Calculated properties

* Zn2ZrGeO6 (R3, No. 146): PBE V/N 11.1 Å³ per atom
* AlInSb2 (Ima2): PBE+D3 total energy with respect to the P-4m2-ordered phase 3.971 meV atom⁻¹
* cubic potassium hexabromostannate(IV) (Fm-3m, No. 225): PBEsol (remark: without LO-TO splitting) top zone-centre optical mode 214 cm⁻¹
* Si2CO6 (C2, No. 5), -2% [010] uniaxial strain: PBE maximum distance from O to its first-shell neighbors 1.622 angstrom, ⟨ε_⊥⟩ 0.499 %
* L21 MnFe2Si: r²SCAN net magnetic moment μ 0.75 μ_B/atom; vs observed: saturation moment per atom 0.55 μB (polycrystal, 3 K, vibrating sample magnetometry)
* InGaAl2Se6 (Cm, No. 8), (001)-plane biaxial strain: +1.2%: r²SCAN maximum distance from Se to its first-shell neighbors 2.691 angstrom, ε_zz (z normal to the (001) plane) -0.402 %
* molybdenum(IV) sulfide, two-dimensional structure: SCAN electron affinity χ 4.41 eV
* HfSnSi2O8 (I-4m2, No. 119), lattice fixed to that of HfGeSi2O8: PBE0@PBE computed smallest valence-to-conduction band gap at the same k-point 5.825 eV
* C (Fd-3m): HSEsol computed smallest valence-to-conduction band gap at the same k-point 6.944 eV; vs observed: smallest direct gap 7.02 eV (diamond, single crystal, 295 K, type IIb, optical)
* Hf2S3Se (P3m1, No. 156), (0001)-plane biaxial strain: +3%: r²SCAN+rVV10 computed smallest valence-to-conduction band gap at the same k-point 1.701 eV
* CdZnSe2 (P3m1, No. 156), applied [1-100]–[0001] shear of +3%: PBEsol E_strained − E_unstrained 1.199 meV atom⁻¹, shear stress 0.506 GPa
* L12 Fe3Pd (Pm-3m, No. 221): r²SCAN+rVV10 (remark: doubtful) Fermi-surface average of v_F 3.062 10⁵ m/s
* TiWAl10 (P312, No. 149): rSCAN largest local magnetic moment (spin contribution) 0.772 μ_B
* NaAu3S2 (C2/m, No. 12): HSE06@PBE computed VBM–CBM gap 1.80 eV
* MnCoNiGe (F-43m, No. 216): PBE electronic density of states near the Fermi level (within about 0.2 eV) 0.934 states/eV per atom, Fermi-surface average of v_F 2.879 10⁵ m/s, spin polarisation of the electronic states near the Fermi level -46.10 %, largest local magnetic moment (spin contribution) 3.224 μ_B
* LiNbO2 (P63/mmc), -3.6% uniaxial strain along [0001]: HSEsol computed VBM–CBM gap 2.34 eV
* VSe (Cmcm), +1% biaxial strain in the (001) plane: PBEsol maximum distance from Se to its first-shell neighbors 2.575 angstrom, ε_zz (z normal to the (001) plane) -1.117 %
* In2Al2S3Se (Pm, No. 6), (010)-plane biaxial strain: +1.5%: PBEsol V/N 22.7 Å³ per atom
* ZrMoS2 (Pmm2): HSEsol computed VBM–CBM gap 0.00 eV
* MgZn3O4 (Pmm2), -3% biaxial strain in the (001) plane: PBEsol (remark: without LO-TO splitting) top zone-centre optical mode 567 cm⁻¹
* GaAlNAs (P3m1, No. 156), +4.5% [1-100] uniaxial strain: rev-vdW-DF2 V/N 17.4 Å³ per atom
* GeSc2Te4 (I-4m2, No. 119): r²SCAN E_form -0.94 eV/atom
* NaYZr2O6 (Fm-3m, No. 225): PBE VRH shear modulus G 78.15 GPa, modulus of elasticity (Hill average) 201.7 GPa, relative energy vs. the Amm2 polymorph 190.3 meV atom⁻¹
* CsCl-type rubidium chloride, (110)-plane biaxial strain: +2.4%: RPBE V/N 37.1 Å³ per atom; vs observed: unstrained RbCl (Fm-3m): volume 35.60 Å³/atom (diffraction)